Computed values

When K2GeAs2 (Ibam) is calculated with G0W0 with spin-orbit coupling, the calculated energy band gap is 1.97 eV.
We ran r2SCAN meta-GGA on PbGeO3 (Pm-3m) and found that its calculated energy band gap is 0.15 eV. In experiments on PbGeO3 (phase not stated), the optical gap is 3.94 eV (powder, nanostructure, flower-like microstructures of nanorods 100-300 nm wide, optical absorption edge).
When CaCdTi2O6 (R3) is calculated with HSE06 hybrid DFT, the calculated energy band gap is 4.39 eV.
When beta-lead monoxide (Pbcm, orthorhombic) is calculated with HSE06 hybrid DFT, the calculated energy band gap is 3.06 eV. When it is measured, the band gap is 2.5 eV (orthorhombic beta).
We ran HSE06 hybrid DFT on RhTeCl (Pmmn, orthorhombic) and found that its calculated energy band gap is 0.00 eV. Experiment gives RhTeCl (Cm) a band gap of 0.7 eV (295 K, transmission EELS onset).
When the lutetium nickel phosphide LuNiP (P-6m2, hexagonal) is calculated with r2SCAN meta-GGA, the calculated energy band gap is 0.00 eV.
When CaFe2As2 (I4/mmm) is calculated with r2SCAN meta-GGA, the calculated energy band gap is 0.00 eV.
We ran HSE06 hybrid DFT on CsInGeTe4 (P2, monoclinic) and found that its calculated energy band gap is 0.85 eV.
When rubidium germanium chloride (RbGeCl3) (P21/m, monoclinic) is calculated with HSE06 hybrid DFT, the calculated energy band gap is 4.60 eV. When it is measured, the optical gap is 3.9 eV (powder, UV-visible absorption edge).
We ran HSE06 hybrid DFT on potassium aluminum tetrafluoride (KAlF4) (Cmcm, orthorhombic) and found that its calculated energy band gap is 9.40 eV.
We ran HSE06 hybrid DFT on the barium hafnium chloride BaHfCl6 (R-3, rhombohedral) and found that its calculated energy band gap is 5.50 eV.
We ran HSE06 hybrid DFT on KSnSiH (P3m1) and found that its calculated energy band gap is 1.71 eV.
We ran DD-r²SCANH with spin-orbit coupling on Pb3(CN2)S2 (C2/m) and found that its calculated energy band gap is 2.09 eV.
We ran r2SCAN meta-GGA on Na5AgGe2S7 (C2/c) and found that its calculated energy band gap is 2.28 eV.
We ran G0W0 with spin-orbit coupling on the calcium mercury oxide CaHgO2 (R-3m, rhombohedral) and found that its calculated energy band gap is 4.24 eV.
When Ba2OTe (P4/nmm) is calculated with r2SCAN meta-GGA, the calculated energy band gap is 2.20 eV. Measurements on it find an optical gap of 2.93 eV (for light polarised perpendicular to c, at an unstated temperature, by optical absorption, on a thin flake of a single crystal).
When ZrVGe (I4/mmm) is calculated with r2SCAN meta-GGA, the calculated energy band gap is 0.00 eV.
When Zn2SeCl2 (P-4m2, tetragonal) is calculated with G0W0 with spin-orbit coupling, the calculated energy band gap is 3.88 eV.
When sodium lanthanum titanate (NaLaTi2O6) (R32, rhombohedral) is calculated with rev-vdW-DF2, the calculated energy band gap is 2.15 eV.
We ran HSE06 hybrid DFT on NaBiTeS (R3m, rhombohedral) and found that its calculated energy band gap is 2.03 eV.
We ran r²SCAN+rVV10 on the barium silicide BaSi7 (C2/m, monoclinic) and found that its calculated energy band gap is 0.00 eV.
When Hg2GeO4 (Fddd, orthorhombic) is calculated with HSE06 hybrid DFT, the calculated energy band gap is 2.84 eV.
When the calcium gallium bromide CaGaBr3 (R-3, rhombohedral) is calculated with HSE06 hybrid DFT, the calculated energy band gap is 4.10 eV.
We ran HSE06 hybrid DFT on the beryllium gallium telluride BeGa2Te4 (I-4, tetragonal) and found that its calculated energy band gap is 1.58 eV.
We ran HSE06 hybrid DFT on the mercury chloride Hg4Cl3 (C2/m, monoclinic) and found that its calculated energy band gap is 2.37 eV.
When Nb6RhAu intermetallic (Pm-3, cubic) is calculated with r2SCAN meta-GGA, the calculated energy band gap is 0.00 eV.
We ran HSE06 hybrid DFT on aluminum orthovanadate (AlVO4) (C2/m, monoclinic) and found that its calculated energy band gap is 3.87 eV.
We ran r2SCAN meta-GGA on Zn3PF3 (Pm-3m, cubic) and found that its calculated energy band gap is 1.90 eV.
We ran HSE06 hybrid DFT on lithium yttrium iodide (Li3YI6) (C2, monoclinic) and found that its calculated energy band gap is 4.06 eV.
We ran HSE06 hybrid DFT on ScCN2H(CN2) (Cm, monoclinic) and found that its calculated energy band gap is 3.88 eV.
When antifluorite Na2S (Fm-3m) is calculated with HSE06 hybrid DFT, the calculated energy band gap is 3.57 eV.
When Ba3I5Cl (Imm2, orthorhombic) is calculated with r²SCAN+rVV10, the calculated energy band gap is 3.91 eV.